First-principles data

Sr4HfO6 (space group R-3c) / r2SCAN / calculated bandgap energy 4.33 eV
ZnGaGeN3 (space group Cm) / DD-RSH-CAM with spin-orbit coupling / calculated bandgap energy 2.85 eV; vs experiment: ZnGaGeN3 (alloy, P63mc): band gap = 3.03 eV (diffuse reflectance)
NbOI₃ (space group Cm, monoclinic) / G0W0 with spin-orbit coupling / calculated bandgap energy 2.45 eV
HfBaN₂ (space group P4/nmm, tetragonal) / HSEsol / calculated bandgap energy 2.19 eV; vs experiment: band gap = 2.17 eV (polycrystal, optical absorption edge)